First-principles data

When AlGaIn₂Sb₄ (space group #25) is calculated with PET-OMat-S (machine-learned potential), the elastic Debye temperature is 213.2 K.
When the fcc Au (111) surface (21.2 Å film) is calculated with PBEsol, the density of states within about 0.2 eV of the Fermi level is 0.299 states/eV per atom.
We ran PBE on Eu₃BaO₄ (space group #221) and found that its bulk modulus is 86 GPa.
We ran AM05 on the (100) surface of rutile WO2 (space group P42/mnm) (12.5 Å film) and found that its density of states within about 0.2 eV of the Fermi level is 0.279 states/eV per atom.
When rock-salt YN (space group Fm-3m) is calculated with r2SCAN, the volume is 14.7 Å³/atom. In the lab, it shows a volume of 14.65 Å³/atom (diffraction).
We ran PBE on TiZrN (space group #31) and found that its formation energy is -1.24 eV/atom.
We ran MACE-MPA-0 (machine-learned potential) on HfNbCrN3 (space group P3m1) and found that its formation energy is -1.08 eV/atom.
We ran PBEsol on a slab cut parallel to the (010) plane of SnSiO₄ (about 9 Å thick ({100} on the underlying tetragonal axes), with S for the outermost O) and found that its mean distance to the nearest neighbour is 1.834 Å, its height between the outermost atoms is 10.82 Å and its distance from a replaced site to the nearest atom of the rest of the film is 2.151 Å.
We ran PET-OMat-S+D3(BJ) (machine-learned potential) on the ZrGeO₄ (100) surface (space group #12) (5.6 Å film) and found that its surface energy is 0.80 J/m2.
We ran PBE on a neutral silicon interstitial (Siᵢ) in GeSi₅ (space group #2) (24-atom cell, Si-rich) (remark: doubtful) and found that its formation energy is 3.27 eV.
We ran r2SCAN on Ti₂SrBaTe₆ (space group #187) and found that its density of states within about 0.4 eV of the Fermi level is 0.399 states/eV per atom.
We ran PET-OMat-S (machine-learned potential) on the (0001) surface of Pt2Bi3Sb (space group R-3) (4.0 Å film) and found that its surface energy is 0.34 J/m2.
When the LiNa₃S₄ (11-20) surface (space group #187) (10.8 Å film) is calculated with PBE+D3(BJ) (remark: doubtful: it includes the strain energy of another functional's geometry), the surface energy is 0.54 J/m2.
We ran MACE-MPA-0 (machine-learned potential) on Al₄PAs₂Sb (space group #25) and found that its bulk modulus is 75 GPa.
We ran RPBE on the (100) surface of Sn6Ge3PbSi2 (space group C2) (13.3 Å film) (remark: doubtful: it includes the strain energy of another functional's geometry) and found that its surface energy is 0.66 J/m2.
We ran r2SCAN on Cd substituting for In in Au3In (space group Pmmn) (12.5% Cd) and found that its lattice constant a is 4.773 Å, its lattice constant b is 5.932 Å, its lattice constant c is 5.192 Å, its mean distance from the doped site to its 12 nearest neighbours is 2.957 Å and its change in volume per atom is -0.308 %.